Simulation summary

* antifluorite lithium selenide: DFT (PBEsol) a 5.947 angstrom, mass density 2.932 g/cm3, average nearest-neighbor distance 2.575 angstrom, average bond length from Li to its 4 closest atoms 2.575 angstrom; vs lab value: a = 6.01 Å (cF12), density 2.83 g/cm³ (fluorite, X-ray)
* antifluorite rubidium selenide, under 2 GPa: DFT (PBEsol) a 7.680 angstrom, mass density 3.664 g/cm3, average nearest-neighbor distance 3.326 angstrom, shortest bond length from Rb to its first coordination sphere 3.326 angstrom, first-shell Rb bond distance (max.) 3.326 angstrom, dilatation ΔV/V -9.777 %; vs lab value: Rb2Se (cubic, Fm-3m) at ambient pressure: a = 8.01 Å, density 3.22 g/cm³ (298 K)
* rock-salt silver(I) bromide: r2SCAN meta-GGA a 5.784 angstrom, mass density 6.446 g/cm3, average nearest-neighbor distance 2.892 angstrom, average bond length from Ag to its 6 closest atoms 2.892 angstrom; vs lab value: a = 5.77 Å (fcc), density 6.474 g/cm³ (bromyrite)
* LiBGeO4 (I-4, #82): DFT (PBEsol) a 4.513 angstrom, length of lattice vector c 6.900 angstrom, mass density 3.649 g/cm3, average nearest-neighbor distance 1.591 angstrom, shortest bond length from B to its first coordination sphere 1.477 angstrom, first-shell B bond distance (max.) 1.477 angstrom; vs lab value: a = 4.501, c = 6.898 Å
* α-tin (Fd-3m, #227), under 6 GPa: DFT (PBEsol) a 6.303 angstrom, mass density 6.297 g/cm3, average nearest-neighbor distance 2.729 angstrom, shortest bond length from Sn to its first coordination sphere 2.729 angstrom, first-shell Sn bond distance (max.) 2.729 angstrom, dilatation ΔV/V -10.45 %; vs lab value: Sn (Fd-3m) at ambient pressure: a = 6.489 Å (298 K, semiconducting form); Sn (grey tin, Fd-3m) at ambient pressure: density 5.75 g/cm³ (293 K)
* ordered AlP0.5As0.5 (P3m1, #156), +3.6% isotropic strain within the (0001) plane: DFT (PBEsol) a 4.073 angstrom, length of lattice vector c 6.351 angstrom, mass density 2.909 g/cm3, average nearest-neighbor distance 2.423 angstrom, shortest bond length from P to its first coordination sphere 2.383 angstrom, first-shell P bond distance (max.) 2.451 angstrom
* vacancy-ordered double perovskite Cs2TeCl6 (Fm-3m): DFT (PBEsol) a 10.43 angstrom, mass density 3.544 g/cm3, average nearest-neighbor distance 2.806 angstrom; vs lab value: a = 10.45 Å (J1_1 (K2PtCl6 type)), density 3.501 g/cm³ (K2PtCl6 type, 298 K, pycnometry in toluene)
* calcite (calcium carbonate), +1.5% [0001] uniaxial strain: DFT (PBEsol) a 4.987 angstrom, length of lattice vector c 17.11 angstrom, mass density 2.706 g/cm3, average nearest-neighbor distance 1.507 angstrom, shortest bond length from O to its first coordination sphere 1.295 angstrom, first-shell O bond distance (max.) 1.295 angstrom; vs lab value: unstrained CaCO3 (calcite, R-3c): density 2.71 g/cm³ (298 K); unstrained CaCO3 (hexagonal axes, R-3c): a = 4.991, c = 17.079 Å (powder, phase in biochar gasified at 700 C, XRD Rietveld refinement)
* CsBr2F (P4/mmm, #123): r2SCAN meta-GGA a 4.271 angstrom, length of lattice vector c 7.324 angstrom, mass density 3.873 g/cm3, average nearest-neighbor distance 2.559 angstrom, shortest bond length from F to its first coordination sphere 2.478 angstrom, first-shell F bond distance (max.) 2.478 angstrom
* Ca3BN3 (P4/mmm, #123), -3.6% isotropic strain within the (001) plane: DFT (PBEsol) a 3.392 angstrom, length of lattice vector c 8.274 angstrom, mass density 3.018 g/cm3, average nearest-neighbor distance 1.896 angstrom, shortest bond length from N to its first coordination sphere 1.350 angstrom, first-shell N bond distance (max.) 2.399 angstrom; vs lab value: unstrained Ca3BN3 (P4/mmm): a = 3.549, c = 8.214 Å (diffraction)
* rock-salt RbCl (Fm-3m): DFT (PBEsol) a 6.544 angstrom, mass density 2.866 g/cm3, average nearest-neighbor distance 3.272 angstrom, average bond length from Cl to its 6 closest atoms 3.272 angstrom; vs lab value: a = 6.58 Å (rock-salt, 298 K), density 2.7985 g/cm³ (NaCl structure, 295 K)
* monteponite (cadmium(II) oxide), under 6 GPa: DFT (PBEsol) a 4.649 angstrom, mass density 8.490 g/cm3, average nearest-neighbor distance 2.324 angstrom, shortest bond length from Cd to its first coordination sphere 2.324 angstrom, first-shell Cd bond distance (max.) 2.324 angstrom, dilatation ΔV/V -3.670 %; vs lab value: CdO (cubic, Fm-3m) at ambient pressure: a = 4.695 Å; CdO (rock-salt, Fm-3m) at ambient pressure: density 8.15 g/cm³
* TaRuRhAl (P4mm, #99): r2SCAN meta-GGA a 3.002 angstrom, length of lattice vector c 6.449 angstrom, mass density 11.77 g/cm3, average nearest-neighbor distance 2.617 angstrom
* calcium acetylide (I4/mmm, #139): DFT (PBEsol) a 3.818 angstrom, length of lattice vector c 6.335 angstrom, mass density 2.305 g/cm3, average nearest-neighbor distance 1.687 angstrom; vs lab value: a = 3.88, c = 6.37 Å (CaC2 I, tI6), density 2.22 g/cm³ (specific gravity)
* KLiTe (P4/nmm, #129), under 4 GPa: DFT (PBEsol) a 4.567 angstrom, length of lattice vector c 7.251 angstrom, mass density 3.813 g/cm3, average nearest-neighbor distance 2.923 angstrom, shortest bond length from K to its first coordination sphere 3.334 angstrom, first-shell K bond distance (max.) 3.371 angstrom; vs lab value: KLiTe (P4/nmm) at ambient pressure: a = 4.839, c = 7.717 Å (diffraction)
* AlSb (F-43m): DFT (PBEsol) a 6.155 angstrom, mass density 4.236 g/cm3, average nearest-neighbor distance 2.665 angstrom, shortest bond length from Sb to its first coordination sphere 2.665 angstrom, first-shell Sb bond distance (max.) 2.665 angstrom; vs lab value: a = 6.136 Å (zincblende, 298 K), density 4.26 g/cm³ (cubic, 298 K)